MgHgZn3S5 [R3m] by DFT (PBEsol) => volume 21 Å³ per atom
Zn3CdSe4 [P-43m] by DFT (PBEsol) => volume 24 Å³ per atom
SrZrO3 [Imma] by rigid-ion Morse (force field) => volume 14 Å³ per atom [measured: SrZrO3 (Pnma): volume = 13.79 Å³/atom (diffraction)]
TaSn2GeO8 [I-42m] by DFT (PBE) => volume 11 Å³ per atom
TaWSi4 [C2/m] by PET-MAD-S 1.6 (machine-learned potential) => volume 14 Å³ per atom
Ti3SiO8 [Immm] by DFT (PBEsol) => volume 10 Å³ per atom
Ga4SeS5 [P1] by PET-MAD-S 1.6+D3(BJ) (machine-learned potential) => volume 22 Å³ per atom
BeGeAsP [I212121] by DFT (PBEsol) => volume 19 Å³ per atom
CuInGe2O6 [R3] by r2SCAN meta-GGA => volume 11 Å³ per atom
2H-GaAs by MS2 => volume 23 Å³ per atom [measured: GaAs (F-43m): volume = 22.59 Å³/atom (diffraction)]
NaCuCo2O4 [P-1] by PET-OMAD-S (machine-learned potential) => volume 9 Å³ per atom
In3GaPSb3 [Cm] by MACE-MPA-0 (machine-learned potential) => volume 32 Å³ per atom
LaIn3 [Pm-3m] by DFT (PBEsol) => volume 26 Å³ per atom
zinc blende CdSe [F-43m] by PET-OMat-S (machine-learned potential) => volume 30 Å³ per atom [measured: CdSe (P63mc): volume = 28.05 Å³/atom (diffraction)]
BaPbZr2O6 [P4/mmm] by SevenNet-l3i5 (machine-learned potential) => volume 15 Å³ per atom
Au9Cd3Sn2Pb [R3] by MACE-MPA-0 (machine-learned potential) => volume 22 Å³ per atom
B27 TiSi by PET-OMat-S (machine-learned potential) => volume 15 Å³ per atom
Sn3Si [P-4m2] by DFT (PBE) => volume 32 Å³ per atom
Na3MnCAsO7 [P21/m] by DFT (PBEsol) => volume 13 Å³ per atom
PbSiGe2 [P-4m2] by PET-OMAD-S (machine-learned potential) => volume 26 Å³ per atom
Cu4In3Sn [Pmm2] by PET-OMat-S (machine-learned potential) => volume 18 Å³ per atom
Al2AsP [P-4m2] by RPBE => volume 23 Å³ per atom
Mg3SSeTe [P3m1] by DFT (PBE) => volume 28 Å³ per atom
HfGe3Si4O16 [P1] by r2SCAN meta-GGA => volume 16 Å³ per atom